Simulation summary

Ba4Mo6O19 (I23)
functional: PBEsol, at 300 K with vibrations
mean atomic volume at T = 300 K from the PBEsol functional with lattice vibrations: 14.58 A^3/atom

Mg4B6O13 (I-43m)
functional: PBEsol, at 300 K with vibrations
mean atomic volume at T = 300 K from the PBEsol functional with lattice vibrations: 9.25 A^3/atom

C15 LuCo2
functional: PBEsol, at 300 K with vibrations
mean atomic volume at T = 300 K from the PBEsol functional with lattice vibrations: 14.13 A^3/atom
lab value: volume = 15.06 Å³/atom (diffraction)